Simulation summary

fcc Ni, spins ferromagnetic / AM05 / volume 10.3 Å³/atom; vs experiment: Ni (Fm-3m): volume 10.94 Å³/atom (293 K, diffraction)
Ba$_2$TiRuO$_6$ (barium titanium ruthenium oxide) [Fm$\bar{3}$m], +1.5% shear strain between [110] and [001] / GGA-PBE / calculated band gap 0.00 eV
BN [P$\bar{6}$m2], +2% biaxial strain in the (0001) plane / GFN1-xTB (tight binding) / calculated band gap 3.81 eV; vs experiment: unstrained BN (P-6m2): optical gap 6.04 eV (deep-UV cryogenic micro-photoluminescence of the exciton)
Ag$_4$FCl$_3$ [P4/mmm], +0.5% biaxial strain in the (110) plane / PBE+D3(BJ) / calculated smallest direct gap 2.022 eV
HfZr$_3$O$_8$ (hafnium zirconium oxide) [C222], +3% biaxial strain in the (100) plane / LDA / lowest optical phonon at the zone centre (negative if imaginary) 92.05 cm⁻¹ / mean electronic relative permittivity 4.402 / long-wavelength refractive index (mean over directions) 2.098
SiC [Pmm2], -1.2% biaxial strain in the (010) plane / r²SCAN / volume 10.4 Å³/atom; vs experiment: unstrained SiC (R3m): volume 10.33 Å³/atom (diffraction)
Sb$_2$Te$_2$Se, 2D form / GLLB-SC / calculated band gap 1.53 eV
HfTa$_2$Nb$_2$N$_5$ (hafnium tantalum niobium nitride) [R$\bar{3}$m] / PET-OMat-S (machine-learned potential) / formation energy -1.09 eV/atom
HfTiO4 [Pmmm], +6.75% shear strain between [001] and [100] / GGA-PBEsol / energy relative to the unstrained cell 16.56 meV/atom / shear stress 6.887 GPa
Ga$_2$AlAs$_3$ (gallium aluminum arsenide) [P$\bar{4}$m2], +3% biaxial strain in the (110) plane / GGA-PBEsol / strain normal to the (110) plane -2.966 %
TaNbS5 [P21/m] / GGA-PBEsol (remark: doubtful: it relaxed to a cell whose proportions differ from the given one's by over 8%) / formation energy -0.66 eV/atom
BP [R$\bar{3}$m] / GGA-PBE / volume 11.8 Å³/atom; vs experiment: BP (F-43m): volume 11.77 Å³/atom (diffraction)